* wolframite-type magnesium wolframate [P2/c]: mTASK calculated widest band gap in the vicinity of the Fermi level 4.446 eV, calculated occupied-unoccupied gap 4.446 eV [measured: optical gap = 4.17 eV (at an unstated temperature, by ultraviolet–visible spectroscopy, on a sample made by solid-state reaction)]
* Al2HgTe4 [I-4], substitutional In impurity at the Al site (site 2 of 2), on 1 of 10 sublattice sites: CAM-B3LYP calculated widest band gap in the vicinity of the Fermi level 4.527 eV, calculated occupied-unoccupied gap 4.527 eV
* AlAs4Ga2In [Pmm2]: DFT (PBEsol) calculated widest band gap in the vicinity of the Fermi level 0.430 eV, calculated occupied-unoccupied gap 0.430 eV
* Cs2MnP2Se6 [P21/c]: DFT (PBEsol) calculated widest band gap in the vicinity of the Fermi level 0.661 eV, calculated occupied-unoccupied gap 0.661 eV [measured: band gap = 2.19 eV (powder, 295 K, diffuse reflectance)]
* MnSnTe4Tl2 [I-42m], neutral Mn vacancy, 32 atoms/cell: HSE06 hybrid DFT (remark: not the ground state) calculated widest band gap in the vicinity of the Fermi level 0.736 eV, net spin magnetisation per cell 15 μB, largest single-site spin moment (m_max) 4.623 μB
* Ba2AgSbO6 [I4/m], neutral Sb vacancy, 50-atom cell: DFT-LDA (remark: doubtful) calculated widest band gap in the vicinity of the Fermi level 0.288 eV
* InO8RbW2 [P-3m1]: DFT-LDA calculated widest band gap in the vicinity of the Fermi level 4.409 eV, calculated occupied-unoccupied gap 4.409 eV
* LiMnO5P [P-1], substitutional N impurity at the P site, on 1 of 4 sublattice sites: HSE12 calculated widest band gap in the vicinity of the Fermi level 3.127 eV, calculated occupied-unoccupied gap 3.127 eV, net spin magnetisation per cell 0.000 μB, largest single-site spin moment (m_max) 2.603 μB